First-principles data

At the DFT-r2SCAN level, CaV2O6 (calcium metavanadate) (space group C2/m, no. 12) shows an E_f of -2.8 eV per atom. Experimentally, it has a formation enthalpy of -2329 kJ/mol (298 K, Kubaschewski's thermochemical tables).